Computed values

gallium mononitride (GaN), ε_biax = +1.2% in the (0001) plane
functional: Stillinger-Weber (force field)
remark: without LO-TO splitting
ω_max(Γ): 855 cm^-1
lab value: unstrained GaN (P63mc): highest zone-centre phonon = 692 cm⁻¹ (300 K, inelastic x-ray scattering)